| Crystal | Space group | System | Theory | Remark | Result | experimental value |
|---|---|---|---|---|---|---|
| MnSb4Se7 | C2/m | neutral O interstitial, 36-atom cell | HSE06 | not the ground state; doubtful: the moment doesn't fit the electron count, so bands are partly filled on this k-mesh | calculated maximum bandgap in the neighbourhood of the Fermi energy 0.840 eV; calculated HOMO-LUMO gap 0.000 eV; net μ$_{spin}$ per cell 13.5 Bohr magnetons; largest on-site spin moment 4.527 Bohr magnetons | - |
| 1T-TiSe$_{2}$ | P$\bar{3}$m1 | hafnium replacing titanium, Hf doping level: 25% | LDA | - | near-Fermi-level density of states (DOS, window half-width ≈ 0.4 eV) 0.344 states/eV per atom | - |
| Pd3Ge | I4/mcm | Ag substituting for Pd (13-fold site), 1 in 24 | LDA | doubtful: it includes the strain energy of another functional's geometry | substitution energy E$_{sub}$ 0.71 eV | - |
| BeCu2SiTe4 | I-42m | - | PBEsol | - | compression modulus 62 GPa | - |
| HfZrBi | I4mm | - | HLE17 | - | near-Fermi-level density of states (DOS, window half-width ≈ 0.2 eV) 0.948 states/eV per atom; Fermi-surface average of v$_{F}$ 2.805 10⁵ m/s | - |
| K$_{4}$BiSb$_{3}$S$_{4}$Se$_{4}$ | Cm | - | PET-MAD-S 1.6 (machine-learned potential) | - | E$_{form}$ -0.84 eV per atom | - |
| ScFeC$_{2}$ | P4/nmm | nickel replacing iron, substitution level 1/8 | GAM | - | near-Fermi-level density of states (DOS, window half-width ≈ 0.4 eV) 0.444 states/eV per atom; DOS spin polarization near E$_{F}$ -49.49 %; net μ$_{spin}$ per cell 6.409 Bohr magnetons; largest on-site spin moment 1.710 Bohr magnetons | - |
| LaCo$_{2}$Ga$_{5}$ (010) | Immm | 10.2 Å thick | r2SCAN | - | surface energy per unit area 1.37 J/m2 | - |
| Ba$_{3}$CaF$_{8}$ | I4/mmm | neutral antisite calcium on the barium sublattice (site 1 of 2), 24-atom simulation cell, with respect to the elemental phases | SevenNet-0 (machine-learned potential) | - | ΔE$_{f}$ 0.45 eV | - |
| Sc$_{3}$AuGa$_{2}$ | P4/mmm | - | r2SCAN | - | E$_{form}$ -0.72 eV per atom | - |
| Ag$_{10}$Cu$_{3}$Au | Pm | - | EAM (force field) | - | G$_{Hill}$ 32.76 GPa; Young's modulus (Voigt–Reuss–Hill average) 89.52 GPa; maximum zone-centre vibrational frequency of the computational cell 208.8 cm-1; enthalpy of mixing ΔH$_{mix}$ from the R$\bar{3}$m end members Ag$_{5}$Cu$_{2}$ and Ag$_{5}$Au$_{2}$ -21.93 meV/atom; Poisson's ratio ν$_{H}$ in the Hill approximation 0.366; polycrystalline longitudinal elastic wave velocity v$_{l}$ 3.796 km s⁻¹ | - |
| Ba$_{2}$InGa$_{7}$ | P$\bar{4}$m2 | neutral antisite barium on the gallium sublattice (site 2 of 5), 30-atom simulation cell, with respect to the elemental phases | MS-PBEl | doubtful: it includes the strain energy of another functional's geometry | ΔE$_{f}$ 1.80 eV | - |
| rock-salt SnSe | Fm$\bar{3}$m | neutral tin vacancy defect, 32-atom supercell | r2SCAN | - | mean outward relaxation of the nearest neighbours around the defect 0.034 Å; max. displacement of host atoms 0.073 Å | - |
| Zr$_{8}$MoWGe$_{6}$ | I$\bar{4}$2m | - | PBEsol | - | near-Fermi-level density of states (DOS, window half-width ≈ 0.4 eV) 0.610 states/eV per atom; G$_{Hill}$ 78.19 GPa; Young's modulus (Voigt–Reuss–Hill average) 200.7 GPa; maximum zone-centre vibrational frequency of the computational cell 272.0 cm-1; enthalpy of mixing ΔH$_{mix}$ from the I4/mcm end members Zr$_{4}$MoGe$_{3}$ and Zr$_{4}$WGe$_{3}$ -0.123 meV/atom; Poisson's ratio ν$_{H}$ in the Hill approximation 0.283 | - |
| CsNa2Bi | R-3m | neutral Na vacancy, 32-atom cell, from the pure elements | r2SCAN | - | ΔE$_{f}$ 1.20 eV | - |
| rutile-type SiO$_{2}$ | - | - | PBEsol | - | elastic stiffness c44 241.2 GPa; Poisson's ratio ν$_{H}$ in the Hill approximation 0.210; polycrystalline longitudinal elastic wave velocity v$_{l}$ 11.67 km s⁻¹; polycrystalline shear wave velocity 7.074 km s⁻¹; Debye temperature (elastic) 1170 K | C44 252 GPa (stishovite (rutile structure), 298 K), Poisson's ratio 0.204 (ultrasonic sound velocities), longitudinal speed of sound 11.9 km/s (stishovite), transverse speed of sound 7.16 km/s (stishovite, 300 K), Debye temperature 1152 K (stishovite, 298 K) |